Calculated properties

crystal, symmetry, system, measured, method, remark, result
B2 FeRh, Pm-3m, "(110) surface, 6.3 Å film", -, LDA, -, electronic density of states near the Fermi level (within about 0.2 eV) 1.142 states/eV per atom; spin polarisation of the electronic states near the Fermi level -32.63 %; max. atomic spin moment ms 3.105 μ_B
NiSeS, P21/c, "(001) surface, 11.4 Å film", -, optB88-vdW, -, electronic density of states near the Fermi level (within about 0.2 eV) 0.697 states/eV per atom
rock-salt CrN, Fm-3m, -, "ordered moment 2.4 μB (for Cr, in the orthorhombic phase below the Néel point, by neutron diffraction)", revPBE, not the ground state, electronic density of states near the Fermi level (within about 0.2 eV) 1.211 states/eV per atom; mean Fermi speed 2.282 10⁵ m/s; spin polarisation of the electronic states near the Fermi level 66.38 %; max. atomic spin moment ms 2.091 μ_B
W2B, I4/mcm, "(101) surface, 7.2 Å film", -, LDA, -, electronic density of states near the Fermi level (within about 0.2 eV) 0.565 states/eV per atom